Calculated properties

PBEsol gives Ti2CdP2 in P4mm (under 10 GPa pressure) a volume of 18.2 Å³ per atom.
PET-OMat-S+D3(BJ) (machine-learned potential) predicts that W2Se3Te in Pmm2 has a volume of 21.2 Å³ per atom.
PET-OMat-S (machine-learned potential) gives cubic strontium fluoride (ε_biax = -0.5% in the (110) plane) a volume of 16.7 Å³ per atom. Experiment gives unstrained SrF2 (Fm-3m) a volume of 15.54 Å³/atom (diffraction).
SevenNet-0 (machine-learned potential) gives WMoSi4 in P2 (ε_biax = -1.6% in the (010) plane) a volume of 13.5 Å³ per atom.
PET-OMat-S (machine-learned potential) gives ScHfCo4 in F-43m a volume of 13.4 Å³ per atom.
MACE-MPA-0 (machine-learned potential) predicts that NaAgGeO3 in Pmm2 has a volume of 14.9 Å³ per atom.
PBE predicts that NaLiV2O4 in P-3m1 has a volume of 9.0 Å³ per atom.
PBE gives Sn2Sb2SeTe4 in Cm a volume of 33.7 Å³ per atom.
PBEsol predicts that vacancy-ordered double perovskite rubidium hexachlorostannate has a volume of 28.3 Å³ per atom. As measured, Rb2SnCl6 (Fm-3m) has a volume of 28.94 Å³/atom (diffraction).
rigid-ion Morse (force field) predicts that BaSrZrSnO6 in P42/mmc has a volume of 14.2 Å³ per atom.
PET-OMat-S (machine-learned potential) predicts that AlNbC2 in P3m1 has a volume of 12.2 Å³ per atom.
LDA predicts that B2 ScRu in Pm-3m (+3% biaxial strain in the (111) plane) has a volume of 15.9 Å³ per atom. Experiment gives unstrained ScRu (Pm-3m) a volume of 16.43 Å³/atom (diffraction).